* Ag3In2BiO6 [C2/m], neutral O vacancy (site 2 of 2), 36-atom cell, from the pure elements: GGA-PBEsol E_form 3.27 eV
* ZrLi₂N₂ [P3̄m1], (101̄1) surface plane, 5.0 Å film: HSE06@PBE EA 1.12 eV
* Tl4Al4P4SbAs3 [P3m1]: GGA-PBEsol calculated E_gap 0.00 eV
* Al₂MgO₄ spinel [Fd3̄m]: rigid-ion Morse (force field) cell volume per atom 9.4 Å³ per atom [measured: volume = 9.42 Å³/atom (diffraction)]
* Cr₂Hf [P6₃/mmc], (101̄0) surface plane, 13.0 Å film: MACE-MPA-0 (machine-learned potential) surface energy γ 2.23 J m⁻²
* NbTiGe₂Si₂ [C2], (100) surface plane, 6.4 Å film: GGA-PBE workfunction 4.08 eV
* NbPS [Immm], (001) surface plane, 6.0 Å film: GGA-PBE workfunction 5.06 eV
* GaTeCl [Pnnm], nanosheet, 2 layers: HSE06@PBE calculated lowest direct band-gap energy E_dir 3.204 eV
* W₂Nb [Cmmm], (010) surface plane, 9.1 Å film: GGA-PBE surface energy γ 2.88 J m⁻²
* Sn₃TiO₈ [P3m1]: GGA-PBEsol cell volume per atom 27.7 Å³ per atom
* InGaNSb [P3m1], (11-20) surface, 5.8 Å film: RPBE+D3 ionization potential 4.46 eV
* ordered Si₀.₅Ge₀.₅ [C2/m], neutral antisite Ge on the Si sublattice (Ge_Si) (site 3 of 3), 36-atom cell: r²SCAN mean outward relaxation of the nearest neighbours around the defect 0.038 angstrom, maximum host-atom displacement Δr_max 0.039 angstrom
* OsRb₂Br₆ [Fm3̄m], (111) surface plane, 17.9 Å film: r²SCAN (remark: doubtful: it includes the strain energy of another functional's geometry) surface energy γ 0.08 J m⁻²
* ordered Ge₀.₃₇₅Si₀.₆₂₅ [P1]: vdW-DF calculated widest gap in the density of states around EF 0.441 eV, calculated E_gap (HOMO-LUMO) 0.441 eV
* TiSi [Cmmm]: GGA-PBEsol cell volume per atom 14.1 Å³ per atom
* AlInYN₃ [P3m1], neutral N vacancy defect (Vac_N) (next to 3 Al and 3 Y), 24-atom cell, from the pure elements: AM05 (remark: doubtful: it includes the strain energy of another functional's geometry) E_form 4.08 eV
* In₃P₂As [Imm2]: GGA-PBEsol formation enthalpy -0.20 eV/atom
* Ge₂SiN₄ [Pm], neutral Ge vacancy defect (Vac_Ge) (site 4 of 4), 28-atom cell, from the pure elements: PET-OMat-S (machine-learned potential) E_form 8.69 eV
* CuAu-ordered Al₀.₅Ga₀.₅N [P4̄m2]: PET-OMat-S (machine-learned potential) GaN–AlN mixing energy (F4̄3m endmembers as reference) 1.530 meV atom⁻¹
* Al₃NP₂ [C222], neutral Cu interstitial (Cuᵢ), 24-atom cell, from the pure elements: GGA-PBEsol E_form 0.61 eV
* ordered Ta₀.₅Nb₀.₅Ru [P4/mmm]: GGA-PBE unit cell dimension a 3.061 angstrom, lattice parameter c 6.861 angstrom
* CdZn4S5 [R3m]: GGA-PBEsol cell volume per atom 20.3 Å³ per atom
* Si7Ge5N16 [P1]: PBE+D3 calculated widest gap in the density of states around EF 3.663 eV, calculated E_gap (HOMO-LUMO) 3.663 eV
* α-CsCl [Pm-3m], (110) surface, 8.6 Å film: HSE06@PBE ionization potential 6.40 eV [measured: CsCl (Pm-3m): ionisation energy = 7.71 eV (photoelectric threshold)]